First-principles data

formula, space group, system, method, remark, result, measured
Sc5InO9, Cm, -, PBEsol, -, energy of formation -3.23 eV per atom, -
(100) intermetallic PtAuSn₈ surface, C222, 9.7-Å-thick slab, PBEsol, "doubtful: the cells may differ in a second way, such as a distortion that only some of them made, so their differences needn't come from the stated change", work function 4.32 eV, -
GeTiO₃, -, 2D sheet, PBEsol, -, ionization potential 5.70 eV, -
barium platinum silicide (BaPtSi₃), I4mm, "Cs_Ba, substituted fraction x = 1/5", r²SCAN, -, density of states within about 0.4 eV of the Fermi level 0.321 states/eV per atom, -
CaBiS₂F, -, 2D sheet, PBE, -, electron affinity 4.24 eV, -
CrSb₂ (chromium diantimonide), Pnnm, -, MACE-MPA-0 (machine-learned potential), not the ground state, volume 22.9 Å³ per atom, volume = 22.59 Å³/atom (diffraction)
B₂CSe, R3m, "P_Se, substituted fraction x = 1/7", PBE, -, lattice constant a 2.936 Å; mean distance from the doped site to its 3 nearest neighbours 1.912 Å; change in volume per atom -2.236 %, -
ordered PbS₀.₅Se₀.₅, C2/m, -, PET-OMAD-S (machine-learned potential), -, volume 27.0 Å³ per atom, -
SnCSi₆, R3m, "Sb_C, substituted fraction x = 1/4", PBE, -, density of states within about 0.4 eV of the Fermi level 0.127 states/eV per atom, -
(11-20) CdIn₄As₄S surface, R3m, 4.3-Å-thick slab, PBE, -, electron affinity 3.65 eV, -
Si₄GeC₃, P-43m, "N_C, 8.33% N doping", PBE+D3, -, density of states within about 0.4 eV of the Fermi level 0.061 states/eV per atom, -
ordered Hf₀.₅Zr₀.₅Se₂, C2/m, -, PBE+D3(BJ), -, energy of formation -1.34 eV per atom, -
(010) fergusonite lanthanum orthoniobate surface, C2/c, 17.1-Å-thick slab, PBEsol, -, calculated smallest direct gap 3.528 eV, "bulk LaNbO4 (monoclinic fergusonite, C2/c): band gap = 4.35 eV (powder, UV-vis diffuse reflectance)"
(10-10) intermetallic Fe₃Co₃NiPd₂ surface, P31m, 11.5-Å-thick slab, PBEsol, doubtful, density of states within about 0.2 eV of the Fermi level 1.151 states/eV per atom; largest spin moment on one atom 2.877 μB, -
magnesium aluminum antimonide (Mg₄AlSb), R-3m, -, SevenNet-0 (machine-learned potential), -, volume 26.0 Å³ per atom, -
ordered HfSe₁.₅Te₀.₅, Cm, -, PBE+D3(BJ), doubtful, density of states within about 0.2 eV of the Fermi level 0.109 states/eV per atom, -